Calculated properties

BiTeF (space group #156) was studied in HSE06+D3, where its volume equals 25.9 Å³/atom.
In the lab, CuInS2 (I-42d) shows a volume of 21.22 Å³/atom (diffraction). CuAu-ordered CuInS₂ was studied in LDA, where its volume equals 20.1 Å³/atom.
TaP₂ (space group #191) was studied in PET-MAD-S 1.6 (machine-learned potential) (remark: doubtful: it relaxed to a cell whose proportions differ from the given one's by over 8%), where its volume equals 14.8 Å³/atom.
Zr₂TiS₂Se₄ (space group #156) (under biaxial strain of +1% in the (0001) plane) was studied in r2SCAN+D3(BJ)-ATM, where its volume equals 24.0 Å³/atom.
CaAgBi (space group #186) (pressure: 2 GPa) was studied in r2SCAN, where its volume equals 25.6 Å³/atom.
Ti₄SnSiC₂ (space group #187) (uniaxial strain ε = -0.5% along [11-20]) was studied in HSE06, where its volume equals 13.6 Å³/atom.
KLaZrSnO₆ (space group #112) was studied in PBEsol, where its volume equals 13.5 Å³/atom.
MnPt₃Ni₄ (space group #123) was studied in PBEsol (remark: not the ground state), where its volume equals 12.5 Å³/atom.
Al₃B₂P₅ (space group #119) was studied in PBEsol, where its volume equals 16.6 Å³/atom.
Within HSE06, Sc5Ag4Si (space group P4/mmm) is found to have a volume of 19.8 Å³/atom.
Within LDA, O (space group I4/mmm) (at 6 GPa) is found to have a volume of 8.6 Å³/atom.
Within rev-vdW-DF2, ReCl4 (space group Cmmm) is found to have a volume of 22.4 Å³/atom.
Within HSE06+D3(BJ), CH₃SiNO (space group #62) (pressure: 6 GPa) is found to have a volume of 9.3 Å³/atom.
As measured, unstrained ZnTe (F-43m) has a volume of 28.22 Å³/atom (diffraction). ZnTe (space group #181) (under biaxial strain of -3% in the (10-10) plane) was studied in SG4, where its volume equals 24.1 Å³/atom.
Na₃TeF (space group #221) (under biaxial strain of +1% in the (001) plane) was studied in PBEsol, where its volume equals 20.6 Å³/atom.
Within PET-OMAD-S (machine-learned potential), Ge₃Si₂C (space group #156) (under biaxial strain of +2% in the (10-10) plane) is found to have a volume of 18.5 Å³/atom.
Within PET-OMat-S (machine-learned potential), Co₅Al₄Sn (space group #123) is found to have a volume of 12.4 Å³/atom.
Ba₅N₂SeS (space group #8) was studied in HSE06, where its volume equals 30.5 Å³/atom.
VFe₈ (space group #139) (under biaxial strain of -0.75% in the (001) plane) was studied in MACE-MPA-0 (machine-learned potential), where its volume equals 11.9 Å³/atom.
Experimentally, SrF2 (Fm-3m) has a volume of 16.26 Å³/atom (diffraction). Within PET-OMAD-S (machine-learned potential), SrF2 (space group P4/nmm) is found to have a volume of 14.8 Å³/atom.
Within r2SCAN, AgSbH₆ (space group #123) (P4/mmm ordered phase, 33% dissimilar pairs) is found to have a volume of 13.1 Å³/atom.
V4WC4N (space group R-3m) was studied in PBEsol, where its volume equals 9.0 Å³/atom.
Within SevenNet-l3i5 (machine-learned potential), FeCo₄Ni₈ (space group #12) is found to have a volume of 10.8 Å³/atom.
Li₂ScRuO₆ (space group #225) was studied in LDA, where its volume equals 11.5 Å³/atom.
Ga₄B₃N₇ (space group #160) was studied in HSE06, where its volume equals 9.0 Å³/atom.
Within SG4, RbY2TlSe4 (space group P-6m2) is found to have a volume of 28.6 Å³/atom.
Within rVV10, Rb₂LiBiF₆ (space group #225) is found to have a volume of 16.4 Å³/atom.
When C4H10F4GeS2 (P21/c) is measured, the volume is 10.28 Å³/atom (120 K, diffraction). Within r2SCAN+D3(BJ), C₄H₁₀F₄GeS₂ (space group #14) is found to have a volume of 9.9 Å³/atom.
CH3Cl (space group Cmc21) was studied in HSE06+D3, where its volume equals 12.2 Å³/atom.
In experiments on unstrained KTlO (C2/m), the volume is 23.41 Å³/atom (diffraction). KTlO (space group #12) (uniaxial strain ε = +0.8% along [100]) was studied in vdW-DF, where its volume equals 25.9 Å³/atom.
Pb7SSe4Te2 (space group R-3m) (+0.8% uniaxial strain along [11-20]) was studied in PET-OMat-S (machine-learned potential), where its volume equals 31.1 Å³/atom.
Within r2SCAN, NbTa₄Mo (space group #12) is found to have a volume of 17.6 Å³/atom.